Simulation summary

crystal & symmetry & system & expt. & method & remark & result \\
\hline
tetragonal Fe3RuCu2Al6 & I4mm & - & - & DFT-r2SCAN & - & volume 12.7 Å³/atom \\
trigonal Cd3HgS2Te2 & P3m1 & under uniaxial strain of +2% in the [0001] direction & - & DFT-r2SCAN & - & lowest optical phonon at the zone centre (negative if imaginary) 19.58 cm⁻¹ \\
monoclinic Rb3NaAuICl2 & Pm & - & - & DFT-PBEsol & - & shear modulus (Hill average) 6.65 GPa; Young's modulus (Hill average) 17.32 GPa; Poisson's ratio (Hill average) 0.303; longitudinal speed of sound in a polycrystal 2.454 km/s; transverse speed of sound in a polycrystal 1.306 km/s \\
hexagonal CdS & P63mc & under 3 GPa & CdS (F-43m): highest zone-centre phonon = 246 cm⁻¹ (film, 4.1 nm, 100 K, in situ resonant Raman) & DFT-r2SCAN & without LO-TO splitting & highest zone-center phonon 315 cm-1 \\
HfPtPdAu & I-4m2 & - & - & DFT-r2SCAN & - & density of states within about 0.2 eV of the Fermi level 0.277 states/eV per atom; mean Fermi velocity 6.890 10⁵ m/s \\
rhombohedral BaIn2P2 & R-3m & - & BaIn2P2 (P21/m): volume = 26.92 Å³/atom (90 K, diffraction) & DFT-r2SCAN & - & volume 28.1 Å³/atom \\
In2PbBr2I2 & C2/m & +0.8% biaxial strain in the (100) plane & - & DFT-PBEsol & - & volume 37.1 Å³/atom \\
Sr2Mn2OSe2F2 & I4/mmm & - & - & DFT (LDA) & - & largest spin moment on one atom 4.056 μB \\
weberite-type La3TaO7 & Cmcm & +1% strain along the [100] axis, no transverse cell relaxation & unstrained La3TaO7 (orthorhombic weberite, Cmcm): band gap = 4.6 eV & r²SCAN+D3(BJ)+SOC & - & calculated smallest direct gap 4.063 eV \\
trigonal KIrS2 & P-3m1 & - & - & DFT-PBEsol & - & volume 19.9 Å³/atom \\
hexagonal AlNb2B6 & P6/mmm & - & - & r²SCAN+rVV10 & - & density of states within about 0.2 eV of the Fermi level 0.234 states/eV per atom \\
GeO & Pmn21 & - & - & DFT-HSE06 & - & calculated band gap 1.56 eV \\
trigonal La2STeH2 & P-3m1 & - & - & PET-OMAD-S (machine-learned potential) & - & volume 19.6 Å³/atom \\
BaTiN2 & P4/nmm & on the lattice of BaHfN2 & - & DD-r²SCANH & - & calculated smallest direct gap 2.096 eV \\
tetragonal Ru2PtGa4 & I4/mmm & - & - & DFT-PBEsol & - & elastic constant C33 270.4 GPa; elastic constant C44 87.06 GPa; Poisson's ratio (Hill average) 0.326; longitudinal speed of sound in a polycrystal 5.071 km/s; transverse speed of sound in a polycrystal 2.576 km/s; elastic Debye temperature 347.9 K \\
monoclinic KHF & C2/m & - & - & DFT-r2SCAN & - & formation energy -1.91 eV/atom \\
cubic HfAuCu4 & F-43m & - & - & WC & - & lowest optical phonon at the zone centre (negative if imaginary) 105.1 cm⁻¹ \\
gray Se & - & under biaxial strain of -1% in the (10-10) plane & unstrained Se (gray (trigonal), P3121): thermal conductivity = 1.31 W/(m K) (in the basal plane, 298 K), thermal conductivity = 4.52 W/(m K) (along c, 298 K); unstrained Se (hexagonal, P3121): thermal conductivity = 0.02 W/(cm K) (300 K) & rev-vdW-DF2 & - & lowest optical phonon at the zone centre (negative if imaginary) 124.2 cm⁻¹; mean lattice thermal conductivity at 300 K 2.667 W/(m K); lattice thermal conductivity across the c axis at 300 K 1.636 W/(m K); lattice thermal conductivity along the c axis at 300 K 4.731 W/(m K); mean lattice thermal conductivity at 300 K with a single isotope of each element 2.717 W/(m K) \\
Ru4NiAu & P4/mmm & - & - & r²SCAN+rVV10 & doubtful & magnetic moment 0.17 μB/atom \\
monoclinic In4Al2NP5 & Pm & - & - & GFN1-xTB (tight binding) & - & elastic Debye temperature 300.6 K \\
rhombohedral Ru2CoAl4 & R-3m & under uniaxial strain of +1% in the [11-20] direction & - & DFT-r2SCAN & - & volume 14.2 Å³/atom \\
orthorhombic ZrNb5 & Cmmm & - & - & DFT-PBEsol & doubtful & resistivity at 300 K 44.3 μΩ cm \\
hexagonal LiClF2 & P63/mmc & - & - & DFT-HSE06 & - & density 2.464 g/cm³; mean distance to the nearest neighbour 1.935 Å; lattice constant a 3.337 Å; lattice constant c 11.24 Å; mean distance from the Li site to its 6 nearest neighbours 2.145 Å \\
trigonal Pb2LaS3 & P-3m1 & - & - & DFT-PBEsol & without LO-TO splitting & highest zone-center phonon 217 cm-1 \\